Calculated properties

Task: estimate the HSE06 result for TiPdAl [P-62m].
Answer: atomic volume 15.5 Å^3/atom

Q: What does r2SCAN+rVV10 give for AlGa2InSb4 [P-42m] (-1% biaxial strain in the (001) plane)?
A: The atomic volume is 29.9 Å^3/atom.

Task: estimate the PET-MAD-S 1.6 (machine-learned potential) result for Ga2PSb [R3m] (+1.2% uniaxial strain along [0001]).
Answer: atomic volume 24.6 Å^3/atom

Q: What does SOGGA give for CuCaO2 [P4/mmm] (+1% biaxial strain in the (100) plane)?
A: The atomic volume is 11.6 Å^3/atom.

Task: estimate the r2SCAN result for Pd2CuAl [I4/mmm].
Answer: atomic volume 13.6 Å^3/atom

Task: estimate the PBEsol result for Ga3N2As [P3m1] (-2% biaxial strain in the (10-10) plane).
Answer: atomic volume 14.3 Å^3/atom

Task: estimate the rSCAN result for Rb2CsAt3 [P-3m1] (+0.5% biaxial strain in the (0001) plane).
Answer: atomic volume 57.8 Å^3/atom

Q: What does r2SCAN give for GaAuCoTi [I-4m2] (at 4 GPa)?
A: The atomic volume is 14.2 Å^3/atom.

Q: What does rSCAN give for PtTe2 [P-3m1] (-0.8% biaxial strain in the (0001) plane)?
A: The atomic volume is 26.0 Å^3/atom.
Experiment gives unstrained PtTe2 (P-3m1) a volume of 24.43 Å³/atom (diffraction).

Q: What does LDA give for MoZrSe3Te [P3m1] (-0.5% biaxial strain in the (0001) plane)?
A: The atomic volume is 22.4 Å^3/atom.

Q: What does PET-MAD-S 1.6 (machine-learned potential) give for YHfSb [P4/nmm]?
A: The atomic volume is 25.1 Å^3/atom.

Task: estimate the r2SCAN result for Cu5Ag [P4/mmm] (at 10 GPa).
Answer: atomic volume 11.7 Å^3/atom

Q: What does HSE06 give for gamma-titanium aluminide?
A: The atomic volume is 16.0 Å^3/atom.

Task: estimate the rVV10 result for TiZrGeS6 [P3m1].
Answer: atomic volume 20.9 Å^3/atom

Task: estimate the rVV10 result for Pt5S3Se5Te2 [P3m1].
Answer: atomic volume 22.0 Å^3/atom

Q: What does HSE06 give for K3BrCl2F6 [C2/m]?
A: The atomic volume is 23.8 Å^3/atom.

Task: estimate the SCAN+rVV10 result for cubic indium nitride.
Answer: atomic volume 15.5 Å^3/atom
When InN (P63mc) is measured, the volume is 15.39 Å³/atom (diffraction).

Task: estimate the HSE12s result for Ca2La4CoNi3 [Cm] (-1% biaxial strain in the (001) plane).
Answer: atomic volume 26.6 Å^3/atom

Task: estimate the r2SCAN result for AgLiAu6 [Cmmm].
Answer: atomic volume 17.0 Å^3/atom

Task: estimate the r2SCAN result for B2NP [P-4m2] (-3% biaxial strain in the (110) plane).
Answer: atomic volume 8.2 Å^3/atom

Task: estimate the r2SCAN result for Ge13C [I-4m2] (-1% biaxial strain in the (001) plane).
Answer: atomic volume 20.8 Å^3/atom

Task: estimate the rVV10 result for LuSbCl6 [C2].
Answer: atomic volume 29.2 Å^3/atom

Task: estimate the PET-OMat-S (machine-learned potential) result for AgTlTe [Pnma] (+0.8% biaxial strain in the (001) plane).
Answer: atomic volume 29.1 Å^3/atom
Experimentally, unstrained AgTlTe (Pnma) has a volume of 27.63 Å³/atom (diffraction).

Q: What does PBEsol give for Li6PO5I [F-43m]?
A: The atomic volume is 11.4 Å^3/atom.